Calculated properties

Pb<sub>4</sub>Sn<sub>11</sub>MoTe<sub>16</sub> (No. 139)
functional: r2SCAN+rVV10
density: 6.95 g/cm³
energy above competing phases: 67 meV/atom
cohesive energy: 3.28 eV/atom

Zn<sub>2</sub>FeSbO<sub>6</sub> (No. 146)
functional: DFT-HSE06
volume: 10.6 Å³ per atom

tetragonal LaVO4 (I41/amd)
functional: r2SCAN+rVV10
mean electron mass: 1.28 electron masses

La<sub>2</sub>Sc<sub>2</sub>O (No. 123), (310) facet
functional: r2SCAN+rVV10
surface energy: 1.34 J/m²

BaMgPF (No. 129), gap: HSE06, wavelength: 415, thickness: 500
functional: r2SCAN with independent particles and HSE06's gap, where absorption reaches 1 per μm
remark: 0.68 eV above the gap
photon energy at which absorption reaches 1 per μm: 3.14 eV

Y<sub>2</sub>Cu<sub>3</sub>Si (No. 25), (102) facet
functional: DFT-r2SCAN
remark: on the Cu side of (102), next to Y
barrier to splitting adsorbed H2 in r2SCAN: 0.11 eV
transition-state energy for splitting H2 in r2SCAN: -0.05 eV

Y<sub>3</sub>HgTe<sub>2</sub> (No. 164), (01-12) facet, slab: large
functional: DFT-r2SCAN
adsorption energy of H by r2SCAN: -0.48 eV

Pb<sub>31</sub>SnSe<sub>32</sub> (No. 221)
functional: r2SCAN+rVV10
shear modulus: 31 GPa
Young's modulus: 77 GPa

SrIBr (Pnma)
functional: r2SCAN+rVV10
density: 4.93 g/cm³
energy above competing phases: -16 meV/atom
cohesive energy: 3.84 eV/atom

Mg(NO3)2 (Pa-3)
functional: DFT-r2SCAN
volume: 12.0 Å³ per atom

Ba<sub>16</sub>PbCo<sub>15</sub>O<sub>48</sub> (No. 2)
functional: r2SCAN+U
bulk modulus: 88 GPa

FeNbTe<sub>3</sub> (No. 11), scheme: MBD-FI, parts: layers
functional: HSE06+MBD-FI (on r2SCAN+rVV10's structures)
exfoliation energy in HSE06+MBD-FI: 22.4 meV/Å²

LuFe<sub>2</sub>BC (No. 63)
functional: DFT-r2SCAN
net moment: 0.00 μB per atom

HgBeSe<sub>2</sub> (No. 122)
functional: DFT-r2SCAN
electronic permittivity by r2SCAN: 7.86

BaCdS2 (Pnma), (001) surface
functional: band alignment (HSE06, as a correction to r2SCAN+rVV10)
remark: about 0.6 eV less on a face of like energy
limiting margin for splitting neutral water by HSE06 at the most stable face: 0.21 eV

MgZn<sub>2</sub>O<sub>3</sub> (No. 44), (010) facet, against: water
functional: G0W0 from r2SCAN, with the vacuum from r2SCAN
ionisation energy by G0W0: 7.84 eV
electron affinity by G0W0: 4.00 eV

Ag3SiTe4 (I-42m), (101) surface
functional: r2SCAN+rVV10
surface energy: 0.39 J/m²

DyTiGe (No. 129)
functional: DFT-r2SCAN
energy of formation: -0.81 eV per atom

Co<sub>3</sub>ZnGa<sub>4</sub> (No. 47)
functional: DFT-r2SCAN
volume: 12.5 Å³ per atom

AlB2-type NbB<sub>2</sub> (No. 191)
functional: r2SCAN+rVV10
elongation of the equilibrium shape: 1
flatness of the equilibrium shape: 1.05
share of the equilibrium shape on its main form of face: 100 %
mean surface energy of the equilibrium shape: 2.13 J/m²
formation energy of a 5 nm particle: -0.605 eV per atom
sphericity of the equilibrium shape: 0.88

Fe4Al3 (I4/mmm), (001) surface
functional: DFT-r2SCAN
adsorption energy of whole N2 in r2SCAN: -0.72 eV

HfTi<sub>4</sub>Bi<sub>4</sub> (No. 87)
functional: DFT-r2SCAN
net moment: 0.51 μB per atom

BaTm2Te4 (Pnma)
functional: the study of doping limits (r2SCAN, against HSE06's band edges)
n-type doping limit below the conduction-band bottom: -0.87 eV
p-type doping limit above the valence-band top: -0.58 eV

AuCa<sub>3</sub>N (Pnma)
functional: DFT-r2SCAN
volume: 22.2 Å³ per atom
observed: AuCa3N (Pm-3m): volume = 22.42 Å³/atom (diffraction)